Calculated properties

HSE06 predicts that the (010) surface of diaspore-type HGaO2 (5.9 Å thick) has a γ_surf of 1.02 J m-2. HSE06 gives ErPd2Sn (Fm-3m) a magnetization M of 0.76 μB/atom. LDA gives the (010) surface of InGaBP3 (Cm) (5.5 Å thick) a calculated bandgap energy of 0.31 eV. HSE06 gives Cd_Li in LiLaC2N4 (P21/m) (1 of 4 replaced) (remark: doubtful) a total spin magnetic moment of the cell of 0.500 μ_B and a largest local magnetic moment (spin contribution) of 0.102 μ_B. r2SCAN predicts that the (001) surface of Sc3Zn4Al2 (C2/m) (7.3 Å thick) has a calculated bandgap energy of 0.00 eV. r2SCAN+D3(BJ) gives a sheet of InSbSe3 (P3m1) (N = 3 layers) an energy of cleavage of 0.36 J m-2. r2SCAN predicts that the (101) surface of PtIn4 (P4/nbm) (6.4 Å thick) (remark: doubtful) has a N(E) within ~0.2 eV of EF of 0.481 states/eV per atom. HSE06 predicts that Pb_B (site 2 of 5) in MgB7 (C2/m) (1 of 56 replaced) has a calculated maximum bandgap in the neighbourhood of the Fermi energy of 1.632 eV and a calculated energy gap between occupied and unoccupied states of 0.000 eV. As measured, undoped MgB7 (Imma) has a band gap of 1.9 eV (single crystal, UV-vis spectroscopy). BLYP predicts that Pt2B (P63/mmc) has a N(E) within ~0.4 eV of EF of 0.481 states/eV per atom. mBEEF predicts that the (110) surface of NbAu (P4/mmm) (6.0 Å thick) has a calculated bandgap energy of 0.00 eV. PET-OMat-S (machine-learned potential) gives Cu4Co2SiGeO10 (Cm) a transverse sound velocity vt of the polycrystalline aggregate of 2.734 km/s and a Debye temperature ΘD from the average sound velocity of 399.2 K. r2SCAN gives the (110) surface of In3Se2S2 (C2/m) (11.1 Å thick) an E_vac − EF of 5.21 eV. DD-r2SCANH gives Zr2N2O (C2/m) a calculated maximum bandgap in the neighbourhood of the Fermi energy of 3.029 eV and a calculated energy gap between occupied and unoccupied states of 3.029 eV. HISS predicts that Sc4B7C (Pmm2) (intermediate pair) (remark: doubtful: it includes the strain energy of another functional's geometry) has a pair interaction energy E_int (negative values indicate attraction) of 0.131 eV. r2SCAN+SOC gives the (100) surface of BaZn2InSn (P4/nmm) (4.6 Å thick) an E_vac − EF of 3.48 eV. TM predicts that a neutral Mg-on-Ca antisite (site 2 of 2) in Ca3MgO4 (P4/mmm) (32-atom cell, from the pure elements) (remark: doubtful: it includes the strain energy of another functional's geometry) has an E_form of 0.74 eV. r2SCAN predicts that LaPdGaAl (R3m) has a cell parameter a of 4.271 Å and a cell parameter along the c axis of 16.53 Å. r2SCAN gives the (11-20) surface of InNiO3 (R3c) (10.4 Å thick) a largest local magnetic moment (spin contribution) of 1.051 μ_B. AM05 predicts that the (100) surface of Au3GaSn (P21/m) (10.9 Å film) has an E_vac − EF of 4.42 eV. HSE06 predicts that Nb3Rh7 (C2/m) has a N(E) within ~0.2 eV of EF of 0.550 states/eV per atom. HSE06 predicts that the (10-10) surface of RhCu5 (R32) (5.1 Å thick) has an E_vac − EF of 4.45 eV. LDA gives the (100) surface of NiCu2Al (I-4m2) (3.6 Å thick) a N(E) within ~0.2 eV of EF of 0.531 states/eV per atom. r2SCAN predicts that Pt_Co (next to 6 Al and 6 Co) in Co2Cu5Al5 (P3m1) (25% Pt doping) has a cell parameter a of 2.728 Å, a mean dopant–neighbour distance over the 12 closest atoms of 2.682 Å and a lattice volume change on a per-atom basis of 2.482 %. DSH predicts that Na_La (site 1 of 2) in α-La2W2O9 (1 of 4 replaced) (remark: doubtful) has a calculated maximum bandgap in the neighbourhood of the Fermi energy of 3.983 eV.